{"compound": "WCl4", "space_group": "C2/m", "experimental value": "formation enthalpy -443.1 kJ/mol (298 K)", "method": "SCAN", "energy of formation [eV/atom]": -1.01}
{"compound": "UO2", "space_group": "Fm-3m", "experimental value": "formation enthalpy -1085 kJ/mol (uraninite, 298.15 K, combustion calorimetry)", "method": "MACE-MPA-0 (a learned potential that was trained on PBE), at its own relaxed structure and not DFT's", "energy of formation [eV/atom]": -3.22}
{"compound": "chalcopyrite AgAlS2", "space_group": "I-42d", "method": "PBE+D3", "energy of formation [eV/atom]": -0.76}
{"compound": "1T-PtS2", "space_group": "P-3m1", "experimental value": "formation enthalpy -108.8 kJ/mol", "method": "DFT-PBEsol", "energy of formation [eV/atom]": -0.43}
{"compound": "MoPt2-type Pt2V", "space_group": "Immm", "experimental value": "formation enthalpy -111.6 kJ/mol (direct synthesis calorimetry at 1473 K)", "method": "DFT-PBEsol", "energy of formation [eV/atom]": -0.58}
{"compound": "corundum-type V2O3", "space_group": "R-3c", "experimental value": "formation enthalpy -290 kcal/mol, or -2.52 eV/atom (298 K)", "method": "vdW-DF2", "energy of formation [eV/atom]": -2.60}
{"compound": "SnCd2O4", "space_group": "Pbam", "method": "optB88-vdW", "energy of formation [eV/atom]": -1.52}
{"compound": "Fe4O5", "space_group": "Cmcm", "method": "revTPSS", "energy of formation [eV/atom]": -1.12}